[PBE] CoNiF4 (Cmmm, #65), +2.4% biaxial strain in the (001) plane: calculated band gap = 0.45 eV
[r²SCAN+rVV10] ordered CdSe0.2Te0.8 (R3m, #160), +1.6% biaxial strain in the (0001) plane: calculated band gap = 0.87 eV; vs expt.: unstrained CdSe0.2Te0.8 (alloy, F-43m): band gap 1.43 eV (photoluminescence)
[GW (G0W0 from PBE)] cubic SrSnO3: calculated band gap = 2.38 eV; vs expt.: SrSnO3 (Pnma): band gap 4.0 eV (approximate value)
[r²SCANh] ScInSi2O7 (C2, #5): calculated band gap = 5.22 eV
[PBEsol] ordered Sn0.25Ge0.75 (P-4m2, #115), -1% biaxial strain in the (110) plane: calculated band gap = 0.00 eV
[LDA] TiSnS3Se (P3m1), on the lattice of HfSnS3Se (remark: doubtful: the gap is so narrow that the bands may be crossed or inverted): calculated band gap = 0.11 eV
[HSE06@PBE] lanarkite (Pb2SO5), +1% biaxial strain in the (001) plane: calculated band gap = 4.29 eV
[LDA] MoVS2Se2 (P3m1), +2.4% biaxial strain in the (0001) plane: calculated band gap = 0.00 eV
[GW (G0W0 from PBE)] ordered Hf0.5Zr0.25Ti0.25O2 (Pmm2, #25): calculated band gap = 3.98 eV
[rev-vdW-DF2] InB7N8 (Cmm2, #35): calculated band gap = 2.43 eV
[PBE] Sc2Pt8GaSb (R3m, #160), at 12 GPa: calculated band gap = 0.00 eV
[LDA] RbCuPb2Cl6 (P4/mmm, #123): calculated band gap = 0.97 eV
[LDA] HfCl4 (P2/c), -3% uniaxial strain along [001]: calculated band gap = 3.86 eV
[LDA] Sc2SeTe2 (R3m, #160): calculated band gap = 0.35 eV
[HSE06] ordered Ba0.5Sr0.5TiO3 (Cm, #8): calculated band gap = 3.51 eV; vs expt.: Ba0.5Sr0.5TiO3 (alloy, Pm-3m): optical gap 3.96 eV (film)
[PBEsol] NbFeCoSi (F-43m, #216), +3% uniaxial strain along [110]: calculated band gap = 0.00 eV
[optB86b-vdW] cubic TaC: calculated band gap = 0.00 eV
[PBEsol] ordered Hf0.25Zr0.75O2 (I-42m, #121), at 6 GPa: calculated band gap = 4.07 eV
[r²SCAN0] LiScO2 (I41/amd, #141): calculated band gap = 6.93 eV
[r2SCAN] Ge2SbScSe5, sheet, +1% biaxial strain in its plane: calculated band gap = 0.82 eV
[HSEsol] BaMgGe (F-43m, #216): calculated band gap = 0.50 eV
[optB86b-vdW] TiGe2TaO6 (Fm-3m), at 8 GPa: calculated band gap = 0.00 eV
[RPBE+D4] luzonite-type Ga0.75Al0.25As, +2.4% biaxial strain in the (001) plane, other dimensions held: calculated band gap = 0.67 eV; vs expt.: Ga0.75Al0.25As (alloy, F-43m): band gap 1.81 eV (film, 300 K, direct, reflectivity)
[RPBE] TiVO4 (Cmmm, #65): calculated band gap = 0.00 eV
[HSE06@PBE] YInN2 (P4/nmm, #129), +1.5% biaxial strain in the (001) plane, other dimensions held: calculated band gap = 1.57 eV
[PBE] ordered Ga0.5Al0.5P0.5Sb0.5 (I212121, #24), +3.6% shear strain between [100] and [001]: calculated band gap = 0.36 eV
[PBEsol] ordered Si2.5Ge0.5N4 (Cc, #9), -2.4% uniaxial strain along [100]: calculated band gap = 4.22 eV
[rev-vdW-DF2] Sr2NbTiO6 (P4/mmm, #123), +1.5% biaxial strain in the (110) plane: calculated band gap = 0.00 eV
[PBE] Ta3CN2 (Amm2, #38), +2.25% uniaxial strain along [010], other dimensions held: calculated band gap = 0.00 eV
[PBEsol] Ni3SO6 (R3, #146): calculated band gap = 0.36 eV
[LDA] ordered WGe0.5Si1.5 (Pm, #6): calculated band gap = 0.00 eV
[PBE] CdAs2O6 (P-31m, #162), -1.5% biaxial strain in the (0001) plane: calculated band gap = 2.44 eV